Ba1 P1 Se3 in P2_1/c, (010) facet, 8.1 Å slab by PBEsol => ionization energy 4.36 eV
GeSb2Se2Te2 in R3m by rVV10 => elastic constant C13 25.72 GPa, elastic constant C33 48.93 GPa, elastic constant C44 26.96 GPa, Poisson's ratio (Voigt–Reuss–Hill average) 0.260
Bi1 Sb1 Se1 Te2 in P2/m, 2D sheet, layer count 1 by SevenNet-l3i5 (machine-learned potential) (remark: doubtful: it includes the strain energy of another functional's geometry) => E_f -0.25 eV per atom
Al1 In1 O3 in P6_3/mmc, (10-10) facet, 11.3 Å slab by PBEsol => mean nearest-neighbor separation 1.912 Å, slab thickness between the outermost nuclei 10.53 Å, min. internuclear distance 1.749 Å
Pt1 S1 Se5 Sn2 in P3m1, neutral Se-on-Sn antisite defect (site 1 of 2), cell size N_atoms = 36 by LDA => calculated occupied-unoccupied gap 0.000 eV
MgZnO2 in P4/mmm, (110) surface, 4.2 Å film by HSE06@PBE => calculated VBM–CBM gap 2.92 eV; vs experiment: Mg0.5Zn0.5O (alloy): band gap = 4.5 eV (film, metastable solid solution)
BiPTa2O4S4 in Cm, sheet, 1 layer by PET-OMAD-S+D3(BJ) (machine-learned potential) => cleavage energy E_cl 0.55 J/m²
In1 N5 Sc4 in C2/m, (100) facet, 18.4 Å slab by MACE-MPA-0 (machine-learned potential) => surface formation energy 2.75 J/m²
Al1 B1 P2 in P-4m2 by HSE06 => calculated VBM–CBM gap 1.39 eV
Cd1 Hg1 S2 in R3m, (11-20) facet, 4.1 Å slab by PBE => electron affinity 4.05 eV
Cd10 S1 Se8 Te1 in C222 by PBE => density 5.300 g/cm3, mean nearest-neighbor separation 2.666 Å, a 6.219 Å, b 31.04 Å, lattice parameter c 6.218 Å, mean separation ⟨d⟩ between tellurium and its 4 closest neighbors 2.824 Å
Hf2ZrS4Se2 in C2/m, sheet, 2 layers by r2SCAN+D3(BJ) => ionization energy 6.29 eV
Cs2PtCl6 (caesium hexachloroplatinate) in Fm-3m, Te replacing Cl, sublattice concentration 1/24 by PBE => calculated maximum gap around the Fermi energy 0.518 eV, calculated occupied-unoccupied gap 0.000 eV; vs experiment: undoped Cs2PtCl6 (Fm-3m): optical gap = 2.16 eV (powder)
tetragonal yttrium oxide chloride in P4/nmm, (100) facet, 9.8 Å slab by PBE => ionization energy 5.96 eV
HfTiN in Cmmm, (100) surface, 13.9 Å film by PBEsol => surface formation energy 2.31 J/m²
Pb5 S2 Se2 Sn3 Te4 in P1 by PBEsol => mean separation ⟨d⟩ between tin and its 6 closest neighbors 3.069 Å
anti-CdI2-type disilver fluoride by PBE => a 3.045 Å, lattice parameter c 5.787 Å, density 8.386 g/cm3, mean nearest-neighbor separation 2.503 Å, min. internuclear distance 2.503 Å; vs experiment: a = 2.996, c = 5.691 Å (hexagonal, CdI2 type, X-ray powder diffraction), density = 8.57 g/cm³
KNaSe in Pnma, Cd substituting for Na, 25% Cd by PBE => a 8.138 Å, b 4.967 Å, lattice parameter c 8.743 Å, mean dopant-site bond length (CN = 4) 2.970 Å, volumetric strain based on volume per atom 2.208 %
Nb3B2 in P4/mbm, P substituting for B, 1 in 12 by PBEsol (remark: doubtful: it includes the strain energy of another functional's geometry) => ΔE_sub -0.51 eV
Au3 In1 in Pmmn, Ga replacing In, with 25% gallium by WC (remark: doubtful) => mean density of states in a window of roughly ±0.4 eV centred on E_F 0.323 states/eV per atom
Al3 Cu4 in C2/m, (100) facet, 4.2 Å slab by r2SCAN => mean density of states in a window of roughly ±0.2 eV centred on E_F 0.383 states/eV per atom
Hf3Zr2S10 in C2/m, sheet, 2 layers by MACE-MPA-0+D3(BJ) (machine-learned potential) => cleavage energy E_cl 0.39 J/m²
Mg1 Se3 Zn2 in P3m1, neutral native Mg interstitial, cell size N_atoms = 24 by HSE06 => calculated maximum gap around the Fermi energy 1.031 eV, calculated occupied-unoccupied gap 0.616 eV
orthorhombic barium diiodide, Se replacing I (3-fold site), with 12.5% selenium by PBE => total magnetization of the cell 1 Bohr magnetons, maximum site-projected spin moment 0.426 Bohr magnetons